DFT results

Experiment gives WP2 (Cmc21) a band gap of 0 eV (a metal, no gap). At the r2SCAN-L level, orthorhombic WP2 (Cmc21) shows a calculated band gap of 0.00 eV.

At the GGA-PBEsol level, monoclinic Ca2Sc3GaTe8 (Pm) (same cell size and shape as Ca2Al3GaTe8) shows a calculated band gap of 0.63 eV.

According to vdW-DF, Hf2ZrSnSe2S6 (Cm) has a calculated band gap of 0.00 eV.

At the HSE06 level, tetragonal ZrScAu2 (P4mm) shows a calculated band gap of 0.00 eV.